Simulation summary

[r²SCAN+D3(BJ)] monoclinic strontium scandium tantalum oxide (Sr2ScTaO6) (C2/c, monoclinic): volume = 13.0 Å3/atom
[MACE-MPA-0 (machine-learned potential)] monoclinic Fe-Co-Pt-Ni compound Fe4Co2PtNi (C2/m, monoclinic): volume = 12.2 Å3/atom
[SevenNet-l3i5 (machine-learned potential)] tetragonal caesium silver indium bromide (P4/mmm, tetragonal): volume = 36.1 Å3/atom
[PBE] monoclinic cobalt nickel silicide (CoNi3Si4) (Pm, monoclinic): volume = 12.1 Å3/atom
[WC] Sn2CGe (R3m): volume = 22.5 Å3/atom
[PBEsol+U] orthorhombic FePI (Pmn21, orthorhombic), -2% uniaxial deformation along [010]: volume = 17.3 Å3/atom
[r2SCAN] rhombohedral yttrium monoaluminate (R3m, rhombohedral): volume = 10.0 Å3/atom; vs measured: YAlO3 (P63/mmc): volume 12.34 Å³/atom (diffraction)
[PBE+D3(BJ)] MoReSe4 (P-6m2), at 1.5 GPa: volume = 18.9 Å3/atom
[Stillinger-Weber (force field)] tetragonal ordered ZnS0.4Se0.6 (I-4m2, tetragonal): volume = 21.7 Å3/atom
[MACE-MPA-0+D3(BJ) (machine-learned potential)] ZrSnS3Se (P3m1), -2.4% biaxial strain in the (0001) plane: volume = 22.2 Å3/atom
[PBE+U] rhombohedral Gd-Cu-Al compound GdCuAl2 (R-3m, rhombohedral): volume = 18.5 Å3/atom
[PBE] TaInS2 (P-6m2), +1% uniaxial strain along [1-100]: volume = 21.7 Å3/atom
[PBE] orthorhombic Nb-Mo-Ir-Ag compound NbMoIrAg (Pmm2, orthorhombic): volume = 16.1 Å3/atom
[rigid-ion Morse (force field)] cubic gadolinium stannate (Fd-3m, cubic), (001)-plane biaxial strain: -1.5%: volume = 13.1 Å3/atom
[PET-OMat-S (machine-learned potential)] rhombohedral Be-Mn-Au-Hg compound Be3MnAu3Hg (R3, rhombohedral), (0001)-plane biaxial strain: +3%: volume = 15.1 Å3/atom
[PET-OMat-S (machine-learned potential)] trigonal ordered Hf1.5Zr1.5Al3C5 (P3m1, trigonal), P = 10 GPa: volume = 11.6 Å3/atom